DFT results

crystal, symmetry, system, lab value, method, remark, result
tetragonal CaMg6In2 intermetallic, P4/mmm, -, -, GGA-PBEsol, -, volume 24.6 Å³/atom
rhombohedral BiRbSTe, R3m, -, -, HSE, -, lowest Γ-point phonon frequency excluding acoustic modes (imaginary reported as negative) 44.24 cm-1
orthorhombic CdHfNa2Se2Te2, Fmm2, -, -, GGA-PBEsol, doubtful, static dielectric constant 8.9
stannite Cu2GeHgS4, I-42m, -, -, PBEsol+D3(BJ), -, formation energy -0.40 eV per atom
SrAg2GaSn, I4mm, -, -, GGA-PBEsol, -, lowest Γ-point phonon frequency excluding acoustic modes (imaginary reported as negative) 18.11 cm-1
trigonal S4Te2Zr3, P-3m1, under 3 GPa, -, r²SCAN+rVV10, -, volumetric change -7.271 %
triclinic V4AlZn5 intermetallic, P1, -, -, r²SCAN, -, formation energy -0.03 eV per atom
tetragonal ZrNbRu2 intermetallic, P4/mmm, -, -, optB86b-vdW, -, average DOS within approximately ±0.2 eV of the Fermi level 0.927 states/eV per atom; mean Fermi velocity ⟨v_F⟩ 3.233 10⁵ m/s
triclinic LaGd2Al3Te6 (lanthanum gadolinium aluminum telluride), P1, -, -, GGA-PBEsol, -, polycrystalline longitudinal sound velocity 3.950 km s⁻¹; v_t (polycrystal) 2.350 km s⁻¹; Debye temperature from elastic wave velocities 259.5 K
monoclinic PdSe2Te3, P2/m, -, -, GGA-PBEsol, -, volume 25.8 Å³/atom
tetragonal BaClF, P4/nmm, -, -, PBEsol+SOC, -, theoretical minimum direct band gap 5.181 eV
tetragonal C3Ge5, I-42m, -, -, GGA-PBEsol, without LO-TO splitting, highest Γ-point phonon frequency 648 cm-1
beta-Al2TiO5, Cmcm, -, -, vdW-DF-C09, -, theoretical minimum direct band gap 3.354 eV
trigonal GeS4Se2V2, P-3m1, -, -, HSE, -, largest on-site spin moment 1.274 μ_B
trigonal Pt2S3Se3Ti, P3m1, -, -, rVV10, -, lowest Γ-point phonon frequency excluding acoustic modes (imaginary reported as negative) 22.86 cm-1
chalcopyrite GeMgP2, -, "biaxial ε_∥ = -2%, (100) plane", -, r²SCAN, -, volume 21.6 Å³/atom
In3Al2N2Sb3, R3m, -, -, MACE-MPA-0 (machine-learned potential), -, bulk modulus K 56 GPa
rhombohedral ordered In0.25Al0.75P0.25Sb0.75, R3m, "-3% strain along [11-20], no Poisson relaxation", -, r²SCAN, -, strain energy per atom 9.000 meV per atom; σ_uniaxial (tensile > 0) -3.458 GPa
cubic Cu4SnBi intermetallic, F-43m, -, -, WC, -, volume 16.1 Å³/atom
tetragonal B2CLaPd2, I4/mmm, -, -, r²SCAN, -, resistivity ρ at 300 K 22.3 μΩ·cm
Mg3BeSe4, P-43m, -, -, SOGGA, -, electron effective mass 0.19 m_e
K2AgRhH6, P-3m1, -, -, r²SCAN, -, electron effective mass 0.63 m_e
La2YScO6, P-6m2, -, -, LDA, -, one-third of the trace of the high-frequency dielectric tensor 3.849; mean long-wavelength refractive index 1.962; extraordinary minus ordinary refractive index 0.276
rhombohedral CsRb2InI6 (cesium rubidium indium iodide), R3, in the unit cell of CsRb2YI6, -, GGA-PBEsol, -, lowest Γ-point phonon frequency excluding acoustic modes (imaginary reported as negative) 24.52 cm-1; one-third of the trace of the high-frequency dielectric tensor 3.279; mean long-wavelength refractive index 1.811
BaIrAs2, R-3m, -, -, SevenNet-0 (machine-learned potential), doubtful: it relaxed to a cell whose proportions differ from the given one's by over 8%, isotropic shear modulus μ (Hill approximation) 12.92 GPa; Hill-averaged Young's modulus 36.86 GPa; C11 136.0 GPa; C12 100.3 GPa; C13 57.92 GPa; C33 89.05 GPa
Ti4GaC2Se, P-6m2, -, -, GGA-PBEsol, -, lowest Γ-point phonon frequency excluding acoustic modes (imaginary reported as negative) 101.0 cm-1; phonon resistivity ρ_ph perpendicular to c at T = 300 K 14.88 μΩ·cm; phonon-limited resistivity along the c axis at 300 K 35.47 μΩ·cm; electron-phonon coupling parameter 0.173; electron mean free path at 300 K 12.65 nm
cubic ordered NbW0.5Mo0.5, Fm-3m, -, -, rSCAN, -, volume 16.7 Å³/atom
L21 InMnPd2, -, "biaxial ε_∥ = +1.5%, (001) plane", -, MACE-MPA-0 (machine-learned potential), -, volume 16.5 Å³/atom
trigonal Nb4TaMo intermetallic, P-3m1, -, -, SG4, -, average DOS within approximately ±0.2 eV of the Fermi level 1.234 states/eV per atom
Ti2Al, I4/mcm, -, -, r²SCAN, -, "average DOS within approximately ±0.2 eV of the Fermi level 1.047 states/eV per atom; direction-averaged ω_p 3.544 eV; intraband plasma energy for polarisation parallel to the basal plane 3.031 eV; intraband plasma frequency ω_p (E ∥ c) 4.394 eV; bulk resistivity × MFP, directional mean 11.66 10⁻¹⁶ Ω m²; (ρλ)_ab 14.69 10⁻¹⁶ Ω m²"
CuAlS2, P63/mmc, -, "CuAlS2 (I-42d): highest zone-centre phonon = 446 cm⁻¹ (single crystal, 300 K, Raman scattering)", r²SCAN+D3(BJ)-ATM, without LO-TO splitting, highest Γ-point phonon frequency 510 cm-1
tetragonal HfCl4 (hafnium chloride), I-42m, -, -, HSE06+D3, -, theoretical minimum direct band gap 6.515 eV